DFT results

Ba6BiP3 (P21/m) by r2SCAN + spin-orbit coupling (remark: The undoped crystal's own electrons and holes change the coefficient by 10 μV/K or more up to 10¹⁸ per cm³ at 600 K and up to 10¹⁹ at 900 K, and the second set's often at heavier doping and lower temperature too. Those values hang on the gap, and on giving electrons and holes the same relaxation time. r2SCAN usually makes a gap too narrow. HSE06 gives these bands a gap of 0.78 eV) → smallest principal value of intrinsic σ/τ at 300 K 1.1e-05 ×10¹⁸ per Ω m s, smallest principal value of intrinsic σ/τ at 600 K 0.0051 ×10¹⁸ per Ω m s, smallest principal value of intrinsic σ/τ at 900 K 0.045 ×10¹⁸ per Ω m s
ordered Mg$_{0.75}$Hg$_{0.25}$S (Pmn2$_1$) by r2SCAN meta-GGA → gravimetric heat capacity at constant volume (298 K) 0.443 J g⁻¹ K⁻¹
Hf$_2$TiNi$_4$Sb$_4$ (I$\bar{4}$2m), mobile holes (h⁺) by r2SCAN + spin-orbit coupling (remark: The undoped crystal's own electrons and holes change the coefficient by 10 μV/K or more up to 10¹⁸ per cm³ at 600 K and up to 10¹⁹ at 900 K, and the second set's often at heavier doping and lower temperature too. Those values hang on the gap, and on giving electrons and holes the same relaxation time. HSE06 gives these bands a gap of 0.73 eV) → peak relaxation-time-normalized power factor at 300 K 14 ×10¹⁰ W/(m K² s), peak relaxation-time-normalized power factor at 600 K 37 ×10¹⁰ W/(m K² s), peak relaxation-time-normalized power factor at 900 K 54 ×10¹⁰ W/(m K² s)
ordered CuIn$_{0.5}$Ga$_{0.5}$O$_2$ (P$\bar{3}$m1) by r2SCAN meta-GGA → highest phonon frequency ω$_{max}$ 742 1/cm, DOS-weighted average phonon frequency ω$_{av}$ 323 1/cm, Θ$_D$ from the first moment of the phonon DOS 620 K, max. phononic bandgap width 83 1/cm, zero-point vibrational energy 60.2 meV per atom, gravimetric heat capacity at constant volume (298 K) 0.420 J g⁻¹ K⁻¹
MgHg2Te3 (Cmc21) by r2SCAN+rVV10 and r2SCAN (remark: signs depend on the cell's orientation) → e$_{15}$ component of the piezoelectric stress tensor -0.10 C m⁻², e$_{24}$ component of the piezoelectric stress tensor -0.11 C m⁻², e$_{31}$ component of the piezoelectric stress tensor -0.11 C m⁻², e$_{32}$ component of the piezoelectric stress tensor -0.11 C m⁻², e$_{33}$ component of the piezoelectric stress tensor 0.08 C m⁻²
Sm3AuO6 (P-1) by r2SCAN meta-GGA → formation energy from the elements -2.92 eV atom⁻¹
sarcopside-type trimagnesium phosphate by r2SCAN meta-GGA → static dielectric constant κ 5.9; vs observed: static permittivity 5.9 (polycrystal, 96.51% dense, dielectric measurement at 1 MHz)
half-Heusler titanium nickel tin, at 300 K by r2SCAN meta-GGA → median mean free path of heat-carrying phonons 100 nm, median group velocity v$_g$ of the heat carriers 3.0 km s⁻¹, median τ of heat-carrying phonons 30 ps